Calculated properties

ordered Hf₀.₅Zr₀.₅O₂ [P4̄m2, no. 115], at the lattice parameters of HfTiO₄ by LDA (remark: doubtful: the result may have an error that comes from the set-up or the analysis) => electron effective mass 0.86 mₑ
scheelite LaNbO₄, biaxially strained by -0.75% in the (001) plane by PBE (remark: doubtful) => electron effective mass 3.53 mₑ
ordered LiTa₀.₅Nb₀.₅O₃ [R3, no. 146] by PBE (remark: doubtful) => electron effective mass 1.40 mₑ
PbGeSi₄ [Imm2, no. 44] by TASK => electron effective mass 0.32 mₑ
GeSi₂O₆ [C222, no. 21], biaxially strained by +2% in the (100) plane by PBEsol => electron effective mass 0.54 mₑ
ordered Mg₀.₅Zn₀.₅S₀.₅Se₀.₅ [P3m1, no. 156], biaxially strained by +1.2% in the (0001) plane by PBEsol => electron effective mass 0.15 mₑ
Ba2SrSeO6 [R-3], on the lattice of Ba2SrTeO6 by PBEsol => electron effective mass 0.47 mₑ
ordered Rb₃Ga₀.₅Al₀.₅O₃ [Cm, no. 8], biaxially strained by -1.2% in the (001) plane by PBE => electron effective mass 0.37 mₑ
Hf2ZrTiO8 [Pm] by PBE (remark: doubtful) => electron effective mass 3.29 mₑ
ordered W₀.₅Mo₀.₅Se₂ [C2/m, no. 12] by GFN1-xTB (tight binding) (remark: doubtful) => electron effective mass 0.84 mₑ
brookite TiO₂, uniaxial [001] strain of -1% by PBE => electron effective mass 1.81 mₑ [expt.: unstrained TiO2 (anatase, I41/amd): electron mass = 1 m_e (approximate)]
Ag₂PbGeTe₄ [Ama2, no. 40], biaxially strained by -2.4% in the (001) plane by AM05 => electron effective mass 0.38 mₑ
BaSnHfTiO₆ [F4̄3m, no. 216] by r2SCAN => electron effective mass 0.76 mₑ
GaAlP2 [P3m1], +1.2% biaxial strain in the (11-20) plane by LDA (remark: doubtful) => electron effective mass 0.28 mₑ
ordered W₀.₂₅Mo₀.₇₅S₀.₇₅Se₁.₂₅ [P3m1, no. 156], biaxially strained by +2.4% in the (0001) plane by rev-vdW-DF2 (remark: doubtful: the gap is so narrow that the bands may be inverted) => electron effective mass 0.78 mₑ
wurtzite ZnS [P63mc], +1.5% biaxial strain in the (10-10) plane, other dimensions held by PBEsol => electron effective mass 0.17 mₑ [expt.: unstrained ZnS (P63mc): electron mass = 0.28 m_e (experimental value quoted from Madelung's 1992 compilation)]
Li₂ZrTeO₆ [R3, no. 146], biaxially strained by +1.6% in the (0001) plane by LDA+SOC => electron effective mass 0.79 mₑ
PbSnI6, sheet, +4.8% biaxial strain in its plane by GLLB-SC (remark: doubtful) => electron effective mass 3.25 mₑ
ordered In₀.₆Ga₀.₄P₀.₈As₀.₂ [R3m, no. 160], at 4 gigapascals by PBEsol => electron effective mass 0.08 mₑ
YGe₂TaO₈ [I4̄m2, no. 119] by PBE (remark: doubtful) => electron effective mass 0.45 mₑ
PbYGaO₄ [I4mm, no. 107] by PBE => electron effective mass 0.37 mₑ
ordered AlP₀.₇₅As₀.₂₅ [Amm2, no. 38] by rSCAN => electron effective mass 0.31 mₑ
In₄Te₅O [Cm, no. 8] by r2SCAN => electron effective mass 0.19 mₑ
KYTi₂O₆ [I4̄2m, no. 121] by PBE+U => electron effective mass 1.51 mₑ